Ge$_{4}$SnSiN$_{8}$ (space group No. 160), biaxially strained by -1% in the (0001) plane / GGA-PBEsol / calculated energy gap: 1.54 eV
Ti3Ni5 (space group Im-3m) / SevenNet-l3i5 (machine-learned potential) / C$_{11}$: 161.6 GPa / C$_{12}$: 166.3 GPa / C$_{44}$: 80.39 GPa
Cd$_{2}$SSe (space group No. 160) / PET-OMAD-S (machine-learned potential) / C$_{44}$: 12.82 GPa / Poisson's ratio (Hill): 0.373 / longitudinal acoustic velocity (polycrystalline average): 3.776 km s⁻¹ / S-wave velocity of the polycrystalline material: 1.698 km s⁻¹ / Debye temperature from elastic constants: 191.6 K
1T-TaSe2 (space group P-3m1), -2.25% biaxial strain in the (0001) plane / DFT-LDA / lowest Γ-point phonon frequency excluding acoustic modes (imaginary reported as negative): 159.8 cm-1
Li$_{2}$TaNbO$_{6}$ (space group No. 148), biaxially strained by +2.4% in the (0001) plane / GGA-PBEsol / average volume per atom: 10.9 Å3/atom
BN (space group No. 187) / PBE+D2 (remark: without LO-TO splitting) / highest-frequency Γ mode without LO–TO splitting: 1362 cm-1; vs measured: BN (hexagonal, P63/mmc): highest zone-centre phonon = 1370 cm⁻¹ (Lorentz oscillator parameters from literature infrared data)
WAsI (space group No. 6), biaxially strained by -3% in the (001) plane / r²SCAN+D3(BJ) / N(E) within ~0.4 eV of E$_{F}$: 0.460 states/eV per atom / strain energy per atom: 25.22 meV atom⁻¹ / mean in-plane stress σ$_{∥}$ (positive = tensile): -5.761 GPa
TaNbN$_{2}$ (space group No. 187), biaxially strained by -3.6% in the (0001) plane / GGA-PBE / average volume per atom: 10.4 Å3/atom
Si$_{8}$C$_{7}$Ge (space group No. 6) / PET-OMAD-S (machine-learned potential) / average volume per atom: 11.4 Å3/atom
WMo$_{2}$VS$_{8}$ (space group No. 156), under uniaxial strain of +3% in the [11$\bar{2}$0] direction / PBE+D3(BJ) / N(E) within ~0.4 eV of E$_{F}$: 0.153 states/eV per atom / spin polarisation in the vicinity of the Fermi level: -24.98 % / highest spin moment of any atom: 0.719 μ_B / strain energy per atom: 9.036 meV atom⁻¹ / uniaxial stress σ (positive in tension): 5.620 GPa
La2ScAlO6 (space group C2/m), +1.5% biaxial strain in the (100) plane / MACE-MPA-0 (machine-learned potential) / strain energy per atom: 5.722 meV atom⁻¹ / mean in-plane stress σ$_{∥}$ (positive = tensile): 4.892 GPa
InGa3Al2N6 (space group P3m1) / GGA-PBE / directionally averaged hole effective mass (harmonic mean): 0.626 m0
Ta$_{2}$NbCN$_{2}$ (space group No. 156) / r²SCAN (remark: doubtful: it includes the strain energy of another functional's geometry) / formation energy: -1.03 eV/atom
LiAgF2 (space group Cm), -0.8% uniaxial strain along [100] / GGA-PBEsol / longest F bond length in the first coordination shell: 2.068 Å / average Poisson strain: 0.363 %
CSi$_{2}$N$_{4}$ (space group No. 11) / GGA-PBE / directionally averaged hole effective mass (harmonic mean): 1.034 m0
ZnHgSSe (space group No. 160) / Stillinger-Weber (force field) / compression modulus: 71 GPa
SnGe$_{4}$C (space group No. 5) / GGA-PBEsol / calculated density: 6.254 g/cm^3 / mean nearest-neighbor separation: 2.145 Å / a: 8.228 Å / lattice constant b: 8.088 Å / cell length c: 6.723 Å / conventional unit cell angle β: 90.31 degrees
ScF$_{3}$ (space group No. 221) / GGA-PBEsol (remark: doubtful) / electron effective mass m*: 1.55 m0
Ta$_{2}$Si$_{3}$C$_{3}$Sn$_{2}$ (space group No. 160) / r²SCAN / N(E) within ~0.2 eV of E$_{F}$: 0.502 states/eV per atom
Ag$_{2}$La$_{2}$Si$_{3}$O$_{10}$ (space group No. 139), lattice parameters set to Na$_{2}$La$_{2}$Si$_{3}$O$_{10}$ values / DFT-LDA / calculated minimum direct energy gap: 1.799 eV
GeSiN$_{2}$O (space group No. 8), under uniaxial strain of -3% in the [100] direction / GGA-PBEsol / calculated energy gap: 3.43 eV
NiHgF$_{3}$ (space group No. 221), NSP calculation / DFT-LDA / average volume per atom: 11.7 Å3/atom
InGa$_{2}$AlO$_{6}$ (space group No. 146), biaxially strained by -0.5% in the (0001) plane / PBE0@PBE / calculated energy gap: 4.74 eV
Ag$_{2}$CoSn (space group No. 129), shear strain of +2.4% between the [001] and [110] directions / WC / N(E) within ~0.2 eV of E$_{F}$: 0.462 states/eV per atom